DFT results

The (110) surface plane of In₃Se₂S₂ (C2/m) (3.7 Å film) was studied in BEEF-vdW (remark: doubtful: it includes the strain energy of another functional's geometry), where its surface energy per unit area equals 0.3 J/m2.

Within HSEsol, Rh(Ti) in cubic Laves phase TiCo₂ (1 in 8) (remark: doubtful: the average over energy may be far from the value at the Fermi level itself, and can even change the other way) is found to have a N(E) within ~0.4 eV of E_F of 0.755 states/eV per atom.

α-WP₂ was studied in DFT-r2SCAN, where its unit cell dimension a equals 8.483 Å, its lattice constant b equals 3.190 Å and its c lattice constant equals 7.475 Å. Experiment gives it a = 8.49, b = 3.162, c = 7.456 Å (alpha, monoclinic OsGe2-type, single crystal, single-crystal X-ray diffraction, on the paper's own axes).

Within DFT-HSE06, the (11-20) surface of Al2BPAs2 (P3m1) (5.6 Å film) is found to have a calculated minimum vertical band gap of 0.840 eV.

Within DFT-PBEsol, the (110) surface plane of LuCrO₄ (I4₁/amd) (9.9 Å film) is found to have a magnetic moment of 0.2 Bohr magnetons per atom.

Within DFT-HSE06, the (101) surface of Hf2Ni (I4/mcm) (10.0 Å film) is found to have a work function Φ of 3.6 eV.

Ir₅AuZn₆ (Immm) was studied in DFT-r2SCAN, where its N(E) within ~0.4 eV of E_F equals 0.463 states/eV per atom.

Within MACE-MPA-0 (machine-learned potential), ZnTiO₃ (Cmc2₁) is found to have a wavenumber of the lowest-lying optical phonon at the Brillouin zone centre (negative if imaginary) of -69.67 cm^-1.

V(Se)⁰ in Zn₇S₅Se₂ (Imm2) (28-atom cell) was studied in DFT-HSE06, where its mean outward NN displacement Δr around the defect equals -0.260 Å and its maximum change in position of a host atom equals 0.678 Å.

An isolated sheet of Co₂Te₂ClBr (Pmm2) (2 layers) was studied in DFT (LDA), where its cleavage energy E_cl equals 0.4 J/m2.

O(P) (next to 1 Ga and 3 In) in In₅GaP₆ (P2) (1 in 12) was studied in DFT (LDA), where its calculated energy separation between the highest filled and lowest empty states equals 0.000 eV.

La₃Mn₂N₅ (Immm) was studied in DFT-PBEsol (remark: not the ground state), where its volume equals 14 Å³ per atom.

Within DFT (LDA), the (101̄0) surface plane of InTeS₂ (R3̄m) (5.4 Å film) is found to have a work function Φ of 5.2 eV.

Within DFT-HSE06, Ge(Na)⁰ (site 1 of 2) in Na₂CdGeO₄ (I4̄) (40-atom cell) is found to have a calculated largest gap near E_F of 2.232 eV and a calculated energy separation between the highest filled and lowest empty states of 0.000 eV.

Within DFT-r2SCAN, Y₂InGaAl₄ (P4/mmm) is found to have a unit cell dimension a of 4.322 Å, a c lattice constant of 4.286 Å, a ρ_calc of 4.876 g/cm^3, an average nearest-neighbor distance of 2.957 Å, an average bond length from Ga to its 12 closest atoms of 2.992 Å and an average bond length from In to its 12 closest atoms of 3.105 Å.

Within DFT-HSE06, a neutral As vacancy (site 1 of 3) in InGaAsSb (Pmm2) (24-atom cell, from the pure elements) (remark: doubtful: it includes the strain energy of another functional's geometry) is found to have an energy of formation of 2.6 eV.

Within BEEF-vdW, the (112̄0) surface plane of MgPt₂Zn₂Ga₂ (R3̄m) (8.6 Å film) (remark: doubtful: it includes the strain energy of another functional's geometry) is found to have a surface energy per unit area of 1.0 J/m2.

Ti₂ZrMoSe₈ (C2/m) was studied in r2SCAN+rVV10, where its average bond length from Se to its 3 closest atoms equals 2.592 Å.

Within DFT-r2SCAN, the (001) surface of Y2HfO5 (Cmcm) (5.4 Å film) is found to have an average nearest-neighbor distance of 2.066 Å, a film thickness (nucleus to nucleus) of 3.539 Å and a shortest interatomic distance of 1.977 Å.

Within DFT-PBEsol, Ti₃C₂As (P6₃/mmc) is found to have a N(E) within ~0.4 eV of E_F of 0.429 states/eV per atom.

The (001) surface of NiWO4 (P21/c) (7.5 Å film) was studied in DFT-PBEsol, where its magnetic moment equals 0.3 Bohr magnetons per atom.

A (0001)-oriented film of NiCu₂Al₂ (about 10 Å thick (on the ordered crystal's own axes)) was studied in DFT-HSE06, where its work function Φ equals 4.3 eV.

Within DFT (LDA), a (100)-oriented film of RhNi₃ (about 8 Å thick ({0001} on the underlying hexagonal axes)) is found to have a magnetic moment of 0.7 Bohr magnetons per atom.

Within evGW0@r2SCAN, Y₆S₃Te₂Se₄ (P1) is found to have a calculated E_g of 2.9 eV.

Zr₃TiSi₄O₁₆ (C2) was studied in DFT-r2SCAN, where its volume equals 10 Å³ per atom.

Ca₄Ag₂ZnGa (R3̄m) was studied in HSEsol, where its N(E) within ~0.2 eV of E_F equals 0.429 states/eV per atom.

FeNb₂O₆ (C2/m) was studied in DFT-r2SCAN, where its maximum spin magnetic moment on a single atom equals 3.464 μ_B. Measurements on FeNb2O6 (Pbcn) find an ordered moment of 3.87 μB (for Fe, 4.2 K).

The (112̄0) surface plane of Mg₃Hf₂ (R3̄m) (7.9 Å film) was studied in DFT-r2SCAN, where its work function Φ equals 3.4 eV.

Within DFT-HSE06, Pb(Ti) in L12 TiAl₃ (1 in 8) is found to have a N(E) within ~0.4 eV of E_F of 0.442 states/eV per atom.

WIrRh (P21/m) was studied in DFT-PBEsol (remark: without LO-TO splitting), where its highest Γ-point phonon frequency equals 240 cm^-1.

Within r2SCAN+SOC, Zn substituting for Ag (11-fold site) in Au2Ag7 (P-62m) (1 in 21) is found to have a N(E) within ~0.4 eV of E_F of 0.249 states/eV per atom.

Within DFT-PBEsol, Cs₄SnPb₃Br₁₂ (I4/m) is found to have an electron band mass of 0.20 m₀.